Cd1 Pt3 (Pm-3m), +0.8% biaxial strain in the (001) plane by WC -> D(E) averaged from about 0.2 eV below to about 0.2 eV above E<sub>F</sub> 0.929 states/eV per atom, mean carrier speed at the Fermi energy 4.270 10⁵ m/s
Au1 Ba2 (P-3m1) by r2SCAN+SOC -> D(E) averaged from about 0.2 eV below to about 0.2 eV above E<sub>F</sub> 0.829 states/eV per atom, mean carrier speed at the Fermi energy 4.008 10⁵ m/s
Pd1 Pt3 Si2 Y2 (P3m1), on the lattice of Y2Pt3PdGa2 by TM -> D(E) averaged from about 0.2 eV below to about 0.2 eV above E<sub>F</sub> 0.449 states/eV per atom
LaScS2 (P4/mmm), on the lattice of LaYS2 by DFT (r2SCAN) -> D(E) averaged from about 0.2 eV below to about 0.2 eV above E<sub>F</sub> 0.711 states/eV per atom, mean carrier speed at the Fermi energy 5.223 10⁵ m/s, Drude ħω_p (rms average over x, y and z) 5.278 eV, ħω_p,ab 5.279 eV, ω<sub>p</sub> ∥ c 5.277 eV, ρ<sub>0λ</sub> averaged over transport directions 11.00 10⁻¹⁶ Ω m²
Ge1 Rh1 Zr4 (I422) by DFT (r2SCAN) -> D(E) averaged from about 0.2 eV below to about 0.2 eV above E<sub>F</sub> 0.927 states/eV per atom, Drude ħω_p (rms average over x, y and z) 2.745 eV, ω<sub>p</sub> ∥ c 4.053 eV, ρ<sub>0λ</sub> averaged over transport directions 20.27 10⁻¹⁶ Ω m², product of resistivity and electron mean free path in the ab plane 37.56 10⁻¹⁶ Ω m², ρλ along the c-axis 10.55 10⁻¹⁶ Ω m²
N3 Nb1 Ta1 V1 (Amm2) by DFT (r2SCAN) -> D(E) averaged from about 0.2 eV below to about 0.2 eV above E<sub>F</sub> 0.109 states/eV per atom
Ir4 Ni1 (Immm) by DFT-PBEsol -> D(E) averaged from about 0.2 eV below to about 0.2 eV above E<sub>F</sub> 1.135 states/eV per atom, Hill shear modulus 193.6 GPa, Young's modulus (Voigt–Reuss–Hill average) 491.9 GPa, VRH Poisson's ratio 0.271, longitudinal wave velocity of the polycrystalline aggregate 5.478 km s⁻¹, transverse acoustic velocity v<sub>T</sub> in polycrystalline form 3.072 km s⁻¹
Hg1 S4 Zn3 (Cmmm) by DFT-PBEsol -> D(E) averaged from about 0.2 eV below to about 0.2 eV above E<sub>F</sub> 0.170 states/eV per atom
Al2 Co3 Cu1 (P4mm), +3% biaxial strain in the (001) plane by AM05 -> D(E) averaged from about 0.2 eV below to about 0.2 eV above E<sub>F</sub> 0.790 states/eV per atom, spin polarization around the Fermi energy -33.31 %, max. atomic spin moment m<sub>s</sub> 1.320 μ_B, energy relative to the unstrained structure 9.788 meV per atom, average in-plane stress (σ<sub>xx</sub> + σ<sub>yy</sub>)/2 (tensile > 0) 4.299 GPa
Mg1 Ni4 Ti1 (F-43m), on the lattice of MgHfNi4 by LAK -> D(E) averaged from about 0.2 eV below to about 0.2 eV above E<sub>F</sub> 0.792 states/eV per atom
LaNiO3 (Imma), +2.25% shear strain between [010] and [001] by AM05 -> D(E) averaged from about 0.2 eV below to about 0.2 eV above E<sub>F</sub> 0.389 states/eV per atom
D03 Fe<sub>3</sub>Ge, +3% biaxial strain in the (110) plane by HISS (remark: doubtful: the cells may be in different spin or electronic states, so their differences needn't come from the stated change) -> D(E) averaged from about 0.2 eV below to about 0.2 eV above E<sub>F</sub> 0.314 states/eV per atom, spin polarization around the Fermi energy -34.16 %, max. atomic spin moment m<sub>s</sub> 3.028 μ_B, energy relative to the unstrained structure -100.4 meV per atom, average in-plane stress (σ<sub>xx</sub> + σ<sub>yy</sub>)/2 (tensile > 0) 1.976 GPa; vs experiment: unstrained Fe3Ge (Pm-3m): ordered moment = 2.2 μB (for Fe, magnetization and Mossbauer spectroscopy)
Rh2MnAl (P4/mmm) by DFT (r2SCAN) -> D(E) averaged from about 0.2 eV below to about 0.2 eV above E<sub>F</sub> 0.475 states/eV per atom, mean carrier speed at the Fermi energy 3.890 10⁵ m/s, spin polarization around the Fermi energy 43.79 %, max. atomic spin moment m<sub>s</sub> 3.869 μ_B
TaNbAsP (Pmm2), -2% biaxial strain in the (001) plane by DFT-PBEsol -> D(E) averaged from about 0.2 eV below to about 0.2 eV above E<sub>F</sub> 0.127 states/eV per atom, energy relative to the unstrained structure 15.79 meV per atom, average in-plane stress (σ<sub>xx</sub> + σ<sub>yy</sub>)/2 (tensile > 0) -7.645 GPa
N2 Se1 Ti2 (P-3m1), on the lattice of Hf2N2Se by DFT (r2SCAN) -> D(E) averaged from about 0.2 eV below to about 0.2 eV above E<sub>F</sub> 0.200 states/eV per atom
BiIn2SbTe6 (Pm), -3% biaxial strain in the (001) plane by TM -> D(E) averaged from about 0.2 eV below to about 0.2 eV above E<sub>F</sub> 0.080 states/eV per atom
Al1 Au2 Hf1 (P6<sub>3</sub>/mmc) by HSEsol -> D(E) averaged from about 0.2 eV below to about 0.2 eV above E<sub>F</sub> 0.311 states/eV per atom
Al1 Ir1 Mo4 Nb2 (Pm) by hybrid DFT (HSE06) -> D(E) averaged from about 0.2 eV below to about 0.2 eV above E<sub>F</sub> 0.851 states/eV per atom
Si2 Ta1 Ti1 (Amm2), on the lattice of ZrTiSi2 by DFT-PBEsol -> D(E) averaged from about 0.2 eV below to about 0.2 eV above E<sub>F</sub> 0.654 states/eV per atom, mean carrier speed at the Fermi energy 3.727 10⁵ m/s, Drude ħω_p (rms average over x, y and z) 4.358 eV, ρ<sub>0λ</sub> averaged over transport directions 11.73 10⁻¹⁶ Ω m²
Bi1 Hg4 P2 Rb1 (R-3m) by DFT (r2SCAN) -> D(E) averaged from about 0.2 eV below to about 0.2 eV above E<sub>F</sub> 0.175 states/eV per atom
anti-NiAs-type niobium mononitride, -0.75% uniaxial strain along [1-100] by TPSS -> D(E) averaged from about 0.2 eV below to about 0.2 eV above E<sub>F</sub> 0.199 states/eV per atom, mean carrier speed at the Fermi energy 4.370 10⁵ m/s
Pd1 Zr1 (Cmcm) by DFT-PBEsol -> D(E) averaged from about 0.2 eV below to about 0.2 eV above E<sub>F</sub> 0.778 states/eV per atom, mean carrier speed at the Fermi energy 2.610 10⁵ m/s, Drude ħω_p (rms average over x, y and z) 3.327 eV, ρ<sub>0λ</sub> averaged over transport directions 17.20 10⁻¹⁶ Ω m²
F2 Mg2 Te1 (I4/mmm) by HLE17 -> D(E) averaged from about 0.2 eV below to about 0.2 eV above E<sub>F</sub> 0.112 states/eV per atom
Mg3AuCu2 (P-3m1) by TASK -> D(E) averaged from about 0.2 eV below to about 0.2 eV above E<sub>F</sub> 0.265 states/eV per atom
trigonal BaSi2 (P-3m1), -2.4% uniaxial strain along [11-20] by LDA+SOC -> D(E) averaged from about 0.2 eV below to about 0.2 eV above E<sub>F</sub> 0.323 states/eV per atom, mean carrier speed at the Fermi energy 5.805 10⁵ m/s
L12 CoPt<sub>3</sub>, +3.6% shear strain between [110] and [001] by hybrid DFT (HSE06) -> D(E) averaged from about 0.2 eV below to about 0.2 eV above E<sub>F</sub> 0.505 states/eV per atom, spin polarization around the Fermi energy -0.77 %, max. atomic spin moment m<sub>s</sub> 2.488 μ_B, energy relative to the unstrained structure 6.798 meV per atom, shear stress 4.218 GPa; vs experiment: unstrained CoPt3 (Pm-3m): ordered moment = 1.64 μB (for Co, polarized neutron diffraction)
NbNi4 (I4/m), on the lattice of NbPt4 by hybrid DFT (HSE06) -> D(E) averaged from about 0.2 eV below to about 0.2 eV above E<sub>F</sub> 0.664 states/eV per atom
Ir1 Ni5 (Cmmm), -1.5% biaxial strain in the (010) plane by DFT (r2SCAN) -> D(E) averaged from about 0.2 eV below to about 0.2 eV above E<sub>F</sub> 1.122 states/eV per atom, spin polarization around the Fermi energy -67.73 %, max. atomic spin moment m<sub>s</sub> 0.847 μ_B, energy relative to the unstrained structure 4.667 meV per atom, average in-plane stress (σ<sub>xx</sub> + σ<sub>yy</sub>)/2 (tensile > 0) -4.743 GPa
Al1 Ca1 Ga1 La1 (F-43m), on the lattice of CaMgLaGa by PBEsol+D3 -> D(E) averaged from about 0.2 eV below to about 0.2 eV above E<sub>F</sub> 0.772 states/eV per atom, mean carrier speed at the Fermi energy 4.506 10⁵ m/s
C54 titanium disilicide, -2.4% biaxial strain in the (001) plane by DFT (r2SCAN) -> D(E) averaged from about 0.2 eV below to about 0.2 eV above E<sub>F</sub> 0.341 states/eV per atom, energy relative to the unstrained structure 18.61 meV per atom, average in-plane stress (σ<sub>xx</sub> + σ<sub>yy</sub>)/2 (tensile > 0) -9.562 GPa
Cu2Au (Cmcm) by DFT (LDA) -> D(E) averaged from about 0.2 eV below to about 0.2 eV above E<sub>F</sub> 0.310 states/eV per atom
TaV2Ru (F-43m) by HSEsol -> D(E) averaged from about 0.2 eV below to about 0.2 eV above E<sub>F</sub> 0.549 states/eV per atom, mean carrier speed at the Fermi energy 5.038 10⁵ m/s